Computed values

formula  space group  system  functional  remark  result  experimental value
Cu1 Pd6 Te1  #225  -  r²SCAN  -  mean atomic volume 15.4 Å³ per atom  -
Cu1 O7 Rb4 Si2  #2  -  r2SCAN+U  -  mean atomic volume 18.5 Å³ per atom  -
benitoite-type barium zirconium silicate  -  -  Boltzmann equation in r2SCAN  -  off-diagonal fraction κ_OD/κ_L at room temperature (BTE, r2SCAN) 15.00 %; r2SCAN Boltzmann-transport lattice thermal conductivity anisotropy (highest/lowest direction) at room temperature 1.52; r2SCAN BTE phonon thermal conductivity κ_ph in the direction of poorest heat conduction at room temperature 2.25 W m⁻¹ K⁻¹; mode-averaged phonon linewidth normalized by frequency at room temperature with the r2SCAN meta-GGA 1.9 %; directionally averaged lattice thermal conductivity κ_L at room temperature from the r2SCAN phonon BTE 2.64 W m⁻¹ K⁻¹  -
tin(II) sulfide (SnS)  #62  -  AMSET without the carriers' screening of phonons (r2SCAN's bands fitted to HSE06's, with spin-orbit coupling)  -  electron mobility at 600 K (AMSET) 103 cm2/V·s; peak n-type thermoelectric power factor S²σ at 600 K from AMSET 19.4 μW/(cm K²); AMSET-predicted Seebeck coefficient α at 600 K for 10¹⁹ cm⁻³ electron doping -272 uV/K; zT_max (n-type, 600 K, assumed κ_lat) 0.60; μ_e (AMSET, 600 K, second-best axis) 99 cm2/V·s; electron POP scattering rate at 600 K (undoped crystal) 74.1 per ps  -
antimony telluroiodide (SbTeI)  #12  -  rev-vdW-DF2  -  computed bandgap energy 0.73 eV  SbTeI (phase not stated): optical gap = 1.28 eV (in the basal plane, E perpendicular to c)
N1 Sc2 Zn1  #194  -  r2SCAN, with independent particles  -  film k at 248 nm 1.67; index of refraction of the film at 248 nm 2.36  -
Co1 La1 N1 Si1  #129  -  r²SCAN  -  E_p,mid/E_p,max of the three principal plasma energies 1; total solar absorptance of a smooth, flat surface 56 %; visible light transmittance of a film 10 nm thick 53 %; plasmonic FOM (−Re ε/Im ε) at 633 nm 0.00; reflectivity R(λ = 633 nm) 35 %; reflectance contrast between polarisations at 633 nm 10 points  -
Ge3 Sc10 Te3  #189  -  r²SCAN  -  crystallographic density D_x 5.11 g cm⁻³; formation energy with respect to competing phases 56 meV atom⁻¹; cohesive energy (E_coh) 4.59 eV/atom; DOS at E_F 0.53 per eV per atom  -
Dy2 S1 Se2  #62  -  r2SCAN+rVV10  -  crystallographic density D_x 7.38 g cm⁻³; formation energy with respect to competing phases 13 meV atom⁻¹  -
Cl6 Cs4 Mg1  #167  -  r2SCAN+rVV10  -  computed bandgap energy 5.24 eV  -
B4 Ho2 Rh5  #69  -  r2SCAN+rVV10  -  mean atomic volume 13.3 Å³ per atom  -
rock-salt LaSe  Fm-3m  -  linear response in r2SCAN  -  electron-phonon coupling constant 0.46  electron–phonon coupling constant = 0.42 (by McMillan's formula, quoted in Table S2 with specific-heat data)
Ge1 O20 Sb12  #197  -  r²SCAN  without LO-TO splitting  top zone-centre optical mode 705 cm-1  -
Hg1 Li2 Si1 Te4  #121  -  derived from AMSET without the carriers' screening of phonons (r2SCAN's bands fitted to HSE06's, with spin-orbit coupling), and from the phonons' Boltzmann equation (r2SCAN+rVV10)  -  peak p-type ZT at 600 K with the lattice thermal conductivity scaled from 300 K 0.471  -
Cd4Se3S  Pmm2  -  r2SCAN+rVV10  -  shear modulus μ 15 GPa; Young's modulus of elasticity 41 GPa  -
As1 Bi1 Cd2 O6  #36  gap: own, wavelength: 589, thickness: 500  r2SCAN with independent particles and r2SCAN's gap, at 589 nm  -  sub-direct-gap refractive index n(589 nm) 2.17; refractive-index anisotropy Δn at 589 nm (when below the direct energy gap) 0.102  -
SrZn(OH)₄·H₂O  #2  -  r2SCAN+rVV10  -  bulk modulus B 38 GPa  -
Sc2SnO  Pnma  (210) surface  r²SCAN  -  electron work function 3.70 eV  -
Be2TeS  I-42d  -  HSE06+D3  -  computed bandgap energy 2.87 eV  -
scandium(III) telluride (Sc₂Te₃)  #167  -  r²SCAN  -  crystallographic density D_x 5.14 g cm⁻³; formation energy with respect to competing phases 36 meV atom⁻¹; cohesive energy (E_coh) 4.38 eV/atom  Sc2Te3 (phase not stated): density = 5.29 g/cm³, cohesive energy = 4.38 eV per atom (heats of formation)
As1 Ge1 Se1  #52  -  HSE  -  computed bandgap energy 2.27 eV  -
zinc molybdate (ZnMoO₄)  #13  -  Slack's formula on r2SCAN+U's elastic constants  -  lattice thermal conductivity at room temperature from the Slack model 1.7 W m⁻¹ K⁻¹  -
Sc6Sb5Se  C2/m  -  r²SCAN  -  bulk modulus B 72 GPa  -
Co5 Ni1  #12  -  r²SCAN  -  mean atomic volume 10.7 Å³ per atom  -